Computed values

Compound; Space group; Theory; Result; measured
WO(PO4); P2_1; r2SCAN+U+rVV10; calculated minimum direct band gap 0.98 eV; -
ZnBeSi2N4; I-4; DFT-HSE06; calculated minimum direct band gap 4.97 eV; -
chalcopyrite CdSnP2; I-42d; DFT-HSE06; "calculated minimum direct band gap 1.17 eV; calculated density 4.77 g cm⁻³; energy above the lowest-energy combination of other phases -17 meV/atom"; band gap = 1.17 eV (chalcopyrite), density = 4.86 g/cm³ (chalcopyrite, from lattice constants)
TiO(SO4)·H2O; P2_12_12_1; DFT-HSE06; calculated minimum direct band gap 4.26 eV; -
MgTeO4; P2/c; DFT-HSE06; "calculated minimum direct band gap 3.73 eV; calculated E_gap with SO coupling 3.62 eV"; -
NaCa2Cl5; Cmcm; DFT-HSE06; calculated minimum direct band gap 6.60 eV; -
Li2RuO3; C2/m; DFT-HSE06; "calculated minimum direct band gap 1.48 eV; calculated density 5.03 g cm⁻³; energy above the lowest-energy combination of other phases -29 meV/atom"; Li2RuO3 (monoclinic dimerized honeycomb (valence bond crystal), P21/m): band gap = 0.11 eV (single crystal, 300 K, infrared reflectance with Tauc-Lorentz fit)
magnesium hafnate; R3c; DFT-HSE06; calculated minimum direct band gap 6.94 eV; -